Simulation summary

With PBEsol, we obtain for ScTi2Ru3 (P4/mmm, tetragonal) a volume of 14.7 Å³ per atom.
With SevenNet-0 (machine-learned potential), we obtain for Ca2HfBiO6 (C2/m, monoclinic) a volume of 14.2 Å³ per atom.
Calculations on AlSnTe (C2/m, monoclinic) with rVV10 yield a volume of 33.8 Å³ per atom.
Calculations on Cd2SnSe3S (P1) with HSE06 yield a volume of 28.5 Å³ per atom.
Calculations on Ca4Pd2N (I4/mmm) with PET-OMat-S (machine-learned potential) yield a volume of 23.9 Å³ per atom.
Calculations on CoAg (P3m1, trigonal) with MACE-MPA-0 (machine-learned potential) yield a volume of 14.8 Å³ per atom.
With PET-OMat-S (machine-learned potential), we obtain for CoAg2Al2 (I4mm, tetragonal) a volume of 15.0 Å³ per atom.
With WC, we obtain for ordered Cd0.75Hg0.25Te (Amm2, orthorhombic) a volume of 36.6 Å³ per atom.
With PBEsol, we obtain for RbKPtTe2 (Imm2, orthorhombic) a volume of 33.0 Å³ per atom.
Calculations on Ba2Au2Sn (Immm, orthorhombic) with PBEsol yield a volume of 29.1 Å³ per atom.
When TaNi3 (Pmmn) is measured, the volume is 12.34 Å³/atom (diffraction). With r2SCAN+rVV10, we obtain for TaNi3 (R-3m, rhombohedral) a volume of 11.9 Å³ per atom.
Calculations on Sn6Se3S2 (C2/m) with r2SCAN yield a volume of 26.5 Å³ per atom.
With PBEsol, we obtain for Zr2Pt2GaSb (I-42d, tetragonal) a volume of 20.3 Å³ per atom.
Calculations on Au2AgSn4 (R-3m, rhombohedral) with r2SCAN yield a volume of 24.0 Å³ per atom.
With PBEsol, we obtain for Mo6SnPb (Pm-3, cubic) a volume of 16.5 Å³ per atom.
Calculations on K3BAs2 (C2/c, monoclinic) with PBEsol yield a volume of 30.2 Å³ per atom.
Calculations on Y2Ni8InSnAl4 (C2/m) with HSE06 yield a volume of 15.4 Å³ per atom.
In experiments on TiRhAs (Pnma), the volume is 14.88 Å³/atom (diffraction). With r2SCAN, we obtain for TiRhAs (F-43m, cubic) a volume of 16.8 Å³ per atom.
Calculations on ordered Rb2S0.5Se0.5 (P4/mmm, tetragonal) with r2SCAN yield a volume of 41.2 Å³ per atom.
With vdW-DF-cx, we obtain for FeTaNbS6 (P1, triclinic) a volume of 17.9 Å³ per atom.
Calculations on InAl2 (P-3m1) with LDA yield a volume of 19.1 Å³ per atom.
With HSE06, we obtain for Nb3Mo2CrN6 (C2/m, monoclinic) (remark: not the ground state; doubtful) a volume of 9.9 Å³ per atom.
Calculations on Y2C3N6 (C2/m, monoclinic) with MACE-MPA-0 (machine-learned potential) yield a volume of 13.0 Å³ per atom.
Calculations on MgCd2STeSe (C2/c, monoclinic) with PET-OMat-S (machine-learned potential) yield a volume of 24.1 Å³ per atom.